Calculated properties

## tetragonal MgCoGe (space group P4/nmm), (100) surface, 13.4-Å-thick slab
GGA-PBEsol results
vacuum work function: 4.34 eV

## trigonal V$_{2}$W$_{7}$ (space group P-3m1), (10-10) surface, 15.2-Å-thick slab
optB88-vdW results
vacuum work function: 3.95 eV

## CsRbAuP (space group Ama2), (010) surface, 11.4 Å film
LDA results
vacuum work function: 1.05 eV

## tetragonal V$_{3}$PdCu (space group I4mm), (110) surface, 8.5-Å-thick slab
GGA-PBEsol results
vacuum work function: 4.78 eV

## tetragonal Ca$_{4}$ZnAl (space group P4/mmm), (110) surface, 7.8-Å-thick slab
HSE results
vacuum work function: 3.06 eV

## monoclinic Mn$_{3}$Ga$_{2}$Al$_{2}$ (space group C2/m), (100) surface, 8.1-Å-thick slab
HSE results
vacuum work function: 4.58 eV

## tetragonal Au$_{2}$CuIn (space group I4/mmm), (100) surface, 4.2-Å-thick slab
GGA-PBEsol results
vacuum work function: 4.43 eV

## orthorhombic TaMoSe$_{4}$ (space group Pmma), two-dimensional structure, 4-layer slab
HISS results
vacuum work function: 5.82 eV

## tetragonal ScFeAl$_{2}$ (space group P4/mmm), (110) surface, 4.1-Å-thick slab
HSE results
remark: doubtful
vacuum work function: 3.55 eV

## monoclinic Cu$_{5}$Ge (space group C2/m), (100) surface, 11.4-Å-thick slab
SG4 results
vacuum work function: 4.15 eV

## orthorhombic TaIrSi (space group Pnma), (001) surface, 14.5-Å-thick slab
r²SCAN results
vacuum work function: 4.52 eV

## tetragonal CuZrP$_{2}$ (space group P4/nmm), (100) surface, 3.6-Å-thick slab
BLYP results
vacuum work function: 3.90 eV

## monoclinic Sc$_{2}$Zr$_{2}$N$_{3}$ (space group C2/m), (001) surface, 10.9-Å-thick slab
GGA-PBEsol results
vacuum work function: 3.46 eV

## tetragonal AuCu (space group I4$_{1}$/amd), (001) surface, 12.0-Å-thick slab
r²SCAN results
vacuum work function: 4.81 eV

## tetragonal Ta$_{5}$Cu$_{4}$Ge$_{4}$ (space group I4/m), (101) surface, 6.9-Å-thick slab
r²SCAN results
vacuum work function: 4.32 eV

## hexagonal SrPd$_{2}$In (space group P6$_{3}$/mmc), (11-20) surface, 9.2-Å-thick slab
HSE results
vacuum work function: 3.47 eV

## orthorhombic Ta$_{2}$InSe$_{2}$S$_{2}$ (space group Imm2), (100) surface, 5.1-Å-thick slab
HSE results
remark: doubtful
vacuum work function: 4.47 eV

## orthorhombic YGa$_{4}$ (space group Imma), (100) surface, 6.6-Å-thick slab
HSE results
vacuum work function: 3.84 eV

## rhombohedral scandium monoxide (space group R-3m), (10-10) surface, 9.5-Å-thick slab
LDA results
vacuum work function: 2.67 eV

## cubic TiRuIrAl (space group F-43m), (110) surface, 8.5-Å-thick slab
r²SCAN results
vacuum work function: 4.60 eV

## orthorhombic Ba$_{2}$SrPd (space group Immm), (010) surface, 6.1-Å-thick slab
GGA-PBEsol results
vacuum work function: 2.33 eV

## cubic NbCr (space group Pm-3m), (110) surface, 6.5-Å-thick slab
r²SCAN results
vacuum work function: 4.46 eV

## monoclinic Fe$_{3}$PdNi$_{6}$ (space group P2$_{1}$/m), (100) surface, 12.6-Å-thick slab
r²SCAN results
vacuum work function: 4.27 eV

## Fe$_{2}$CoPdNi$_{2}$, slab cut parallel to the (100) plane, thickness t ≈ 11 Å (ordered-cell indices), Au substitution at the outermost Ni sites
GGA-PBEsol results
vacuum work function: 4.65 eV

## ScTiSnN (space group P63mc), (10-10) surface, 13.7 Å film
GGA-PBEsol results
vacuum work function: 3.52 eV

## tetragonal FeRhCo$_{2}$ (space group I-4m2), (100) surface, 5.4-Å-thick slab
HSE results
remark: doubtful: the cells may be in different spin or electronic states, so their differences needn't come from the stated change
vacuum work function: 4.20 eV

## 1T-palladium diselenide, two-dimensional structure, 2-layer slab
rVV10 results
vacuum work function: 5.23 eV
measured: PdSe2 (puckered pentagonal layered, Pbca): work function = 4.88 eV (film, 20 layers, Kelvin probe force microscopy)

## Co$_{2}$Si$_{3}$, slab cut parallel to the (0001) plane, ~9 Å thick, outermost Si replaced by Ge
LDA results
vacuum work function: 4.95 eV

## CaNi2Ga2 (space group P4/nmm), (100) surface, 4.1 Å film
HSE results
remark: doubtful
vacuum work function: 2.70 eV

## orthorhombic Rh$_{3}$Co$_{7}$ (space group Amm2), (110) surface, 7.8-Å-thick slab
HISS results
remark: doubtful
vacuum work function: 4.25 eV

## Hf3Ti2S4Se6, neutral Ti vacancy (next to 4 S and 2 Se) in a sheet, 30-atom cell
HSE results
remark: doubtful: the cell, or its vacuum, may be too small for this result
vacuum work function: 6.51 eV

## monoclinic SrAgCrTe$_{3}$ (space group P2$_{1}$/m), (010) surface, 4.2-Å-thick slab
GGA-PBEsol results
vacuum work function: 4.45 eV